DFT results

We ran r²SCAN on LiHf3N4 [R-3m] and found that its atomic volume is 11.5 A^3/atom. We ran r²SCAN on cubic PtSiSb [P2_13] and found that its atomic volume is 19.7 A^3/atom. Experimentally, PtSiSb (Pbca) has a volume of 18.99 Å³/atom (diffraction). When tetragonal Bi2Pd [I4/mcm] is calculated with r²SCAN, the atomic volume is 24.5 A^3/atom. In experiments on Bi2Pd (I4/mmm), the volume is 24.46 Å³/atom (diffraction). When orthorhombic PNCl2 (phosphonitrilic chloride) [Cmc2_1] is calculated with r2SCAN+rVV10, the atomic volume is 22.7 A^3/atom. Experimentally, PNCl2 (Pnma) has a volume of 22.48 Å³/atom (120 K, diffraction). When RbW4S8 [P-1] is calculated with r2SCAN+rVV10, the atomic volume is 23.4 A^3/atom. We ran r²SCAN on cubic PtSr [Pm-3m] and found that its atomic volume is 24.5 A^3/atom. When CeCl2F6 [C2] is calculated with r2SCAN+rVV10, the atomic volume is 15.9 A^3/atom. We ran r²SCAN on cubic OsV2Ta [Fm-3m] and found that its atomic volume is 14.3 A^3/atom.